{"formula": "Cu₂MgGeTe₃S", "sg": "No. 8", "case": "(001) slab", "xc": "band alignment (HSE06, as a correction to r²SCAN+rVV10)", "CBM energy above the H⁺/H₂ level at pH 7 (HSE06) [eV]": 0.12, "HSE06 driving force for water oxidation at pH 7 [eV]": -0.15, "lesser of the H₂ and O₂ evolution margins in neutral water at the lowest-energy facet with the HSE06 hybrid functional [eV]": -0.15}
{"formula": "BeSiAs₂", "sg": "No. 33", "case": "(010) slab", "xc": "r²SCAN+rVV10", "surface formation energy [J m-2]": 1.04}
{"formula": "C3A (Ca₃Al₂O₆)", "sg": "No. 1", "case": "(010) slab", "xc": "r2SCAN meta-GGA", "remark": "may be polar", "surface formation energy [J m-2]": 0.87}
{"formula": "Nb₅CuSn₃", "sg": "No. 193", "case": "(10-10) slab", "xc": "r²SCAN+rVV10", "electron work function [eV]": 4.56}
{"formula": "Ca2MgIn8", "sg": "P4/mmm", "xc": "r2SCAN meta-GGA", "compression modulus [GPa]": 40}
{"formula": "Ca₈La₈Mn₇Fe₈ZrO₄₈", "sg": "No. 1", "xc": "r²SCAN+U", "shear modulus [GPa]": 93, "Young's modulus [GPa]": 238}
{"formula": "Cu₂ZnSiTe₂Se₂", "sg": "No. 5", "case": "carriers: holes", "xc": "HSE06 hybrid DFT", "m_h* in the lightest direction (HSE06) [m_e]": 0.20, "largest eigenvalue of the HSE06 hole effective mass tensor [m_e]": 1.15, "assured hole density-of-states effective mass (HSE06) [m_e]": 0.42, "valence band complexity factor N_v*K* from HSE06": 1.1, "assured hole Fermi surface complexity factor (HSE06)": 1.1, "minimum same-k energy spacing between the topmost valence band and the next near the valence band maximum in HSE06 [eV]": 0.08}
{"formula": "CdIn4P4Se", "sg": "R3m", "case": "neutral Se vacancy, Se-rich", "xc": "r²SCAN+rVV10", "formation energy E_f [eV]": 2.80}
{"formula": "orthorhombic calcium titanium trioxide", "xc": "the study of doping limits (r²SCAN, against HSE06's band edges)", "CBM energy minus n-type Fermi-level pinning energy [eV]": -1.00}
{"formula": "trizinc diarsenide (Zn₃As₂)", "sg": "No. 137", "xc": "r²SCAN+rVV10", "V/N [Å³/atom]": 20.0, "observed": "volume 20.33 Å³/atom (diffraction)"}
{"formula": "K3TaS4", "sg": "Pnma", "xc": "HSE06 hybrid DFT", "calculated band-gap energy [eV]": 3.73}
{"formula": "In3AlN4", "sg": "Cm", "case": "(111) surface", "xc": "r2SCAN meta-GGA", "remark": "may be polar", "surface formation energy [J m-2]": 1.68}
{"formula": "La3MgBi5", "sg": "P63/mcm", "xc": "r²SCAN+rVV10", "elongation of the crystal's equilibrium form": 1.13, "flatness of the crystal's equilibrium form": 1, "Wulff area fraction of the main facet family [%]": 51, "average surface energy γ_avg of the Wulff particle [J m-2]": 0.70, "energy of formation for a particle 5 nanometres in size [eV atom⁻¹]": -0.729, "particle sphericity from the Wulff construction": 0.94}
{"formula": "Mn₅Ge₂Si", "sg": "No. 63", "xc": "r2SCAN meta-GGA", "shear modulus [GPa]": 72, "Young's modulus [GPa]": 182}
{"formula": "wurtzite CdS", "sg": "P63mc", "case": "(11-20) surface", "xc": "the study of adsorption in HSE06+D4 (starting from r²SCAN+rVV10's structures)", "remark": "at this coverage", "hydrogen adsorption energy E_ads at the HSE06-D4 level [eV]": 1.45}
{"formula": "Zr₄O", "sg": "No. 148", "case": "(01-15) slab", "xc": "r²SCAN+rVV10", "electron work function [eV]": 3.39}
{"formula": "La₁₈Mn₈GaSb₃₆", "sg": "No. 5", "xc": "r2SCAN meta-GGA", "enthalpy of formation [eV atom⁻¹]": -0.92}
{"formula": "Gd₃InO", "sg": "No. 221", "case": "(100) slab", "xc": "r2SCAN meta-GGA", "surface formation energy [J m-2]": 1.05}
{"formula": "ordered AlTe₀.₅S₂.₅", "sg": "No. 1", "xc": "an optimally tuned hybrid with spin-orbit coupling", "calculated band-gap energy [eV]": 3.25}
{"formula": "Li6ZnO4", "sg": "P42/nmc", "case": "N on O's site", "xc": "the study of a defect (r²SCAN+rVV10, against HSE06's band edges)", "defect formation enthalpy at mid-gap E_F under the growth conditions most favourable to the defect [eV]": 2.73}
{"formula": "Gd3Al5O12", "sg": "Ia-3d", "case": "(110) surface", "xc": "r2SCAN meta-GGA", "valence band maximum below the vacuum level [eV]": 6.47}
{"formula": "pseudocubic Si₃P₄", "sg": "No. 215", "xc": "HSE06 hybrid DFT", "calculated minimum vertical gap between the valence and conduction bands [eV]": 1.09}
{"formula": "Zr3Tc2Tl", "sg": "P-3m1", "case": "(11-22) surface", "xc": "r2SCAN meta-GGA", "surface formation energy [J m-2]": 1.84}
{"formula": "Ni₃AlO₆", "sg": "No. 164", "xc": "r2SCAN meta-GGA", "remark": "the magnetic order is undecided", "net magnetization [μB/atom]": 0.30}
{"formula": "Tm₃Mg₂Al", "sg": "No. 123", "xc": "r2SCAN meta-GGA", "compression modulus [GPa]": 54}
{"formula": "SrZnAsF", "sg": "No. 129", "case": "(102) slab", "xc": "the study of adsorption in HSE06 (starting from r²SCAN's structures)", "remark": "at this coverage", "hydrogen adsorption energy calculated with the HSE06 hybrid functional [eV]": 1.01}
{"formula": "Pr₂CrN₃", "sg": "No. 71", "xc": "r²SCAN+rVV10", "shear modulus [GPa]": 106, "Young's modulus [GPa]": 260}
{"formula": "defect chalcopyrite mercury gallium telluride", "xc": "HSE06 hybrid DFT", "calculated band-gap energy [eV]": 1.53}
{"formula": "La₃InN", "sg": "No. 63", "case": "(011) slab", "xc": "r2SCAN meta-GGA", "electron work function [eV]": 2.67}
{"formula": "Ga₂Se₅", "sg": "No. 12", "xc": "rev-vdW-DF2", "net magnetization [μB/atom]": 0.00}
{"formula": "Hf₃Pd₂In₃", "sg": "No. 189", "xc": "r2SCAN meta-GGA", "V/N [Å³/atom]": 20.0}
{"formula": "Li₉Mg₃Zn₂", "sg": "No. 71", "xc": "r²SCAN+rVV10", "compression modulus [GPa]": 24}